DFT results

Sc4Ru3Ga(10-10) surface (No. 166), thickness t = 3.9 Å; HSEsol; calculated Eg 0.0 eV
BaSrZnP2 (Cmc21), (100) surface, 8.5 Å film; sX-LDA; calculated Eg 0.9 eV
Rb2HfF6 (rubidium hexafluorohafnate) (No. 164), (11-20) surface plane, thickness t = 6.1 Å; HSE06; calculated Eg 8.0 eV
BiSb3S3Te3 (No. 6); r2SCAN+D3(BJ); calculated Eg 0.3 eV
ScSbSeTe2 (C2/m), sheet, 2 layers; HSE06+D3; calculated Eg 1.5 eV
CaMnRhP2(100) surface (No. 119), thickness t = 5.9 Å; HSE06; calculated Eg 0.0 eV
Zr2Zn3 (P4/mbm), (100) surface, 6.5 Å film; HSE06; calculated Eg 0.0 eV
rutile-type silicon dioxide; HSE06; calculated Eg 7.8 eV; vs lab value: optical gap = 8.75 eV (single crystal, 290 K, optical absorption threshold)
Ni5SiSe2 (No. 139); r2SCAN+rVV10; calculated Eg 0.0 eV
Au5AgZn4(110) surface (No. 123), thickness t = 8.6 Å; LDA; calculated Eg 0.0 eV
ScPtNiGa(10-10) surface (No. 186), thickness t = 14.4 Å; HSE06; calculated Eg 0.0 eV
Pb2FeTaO6 (lead iron tantalate) (No. 87); PBEsol (remark: not the ground state); calculated Eg 0.2 eV